rhombohedral manganese(III) fluoride (space group R3̄, rhombohedral)
functional: r2SCAN+U+rVV10
volume: 12 Å³ per atom
measured: MnF3 (C2/c): volume 12.55 Å³/atom (diffraction)

trigonal Eu₂Bi₂S₅ (space group P3̄m1, trigonal)
functional: r2SCAN+D3
volume: 26 Å³ per atom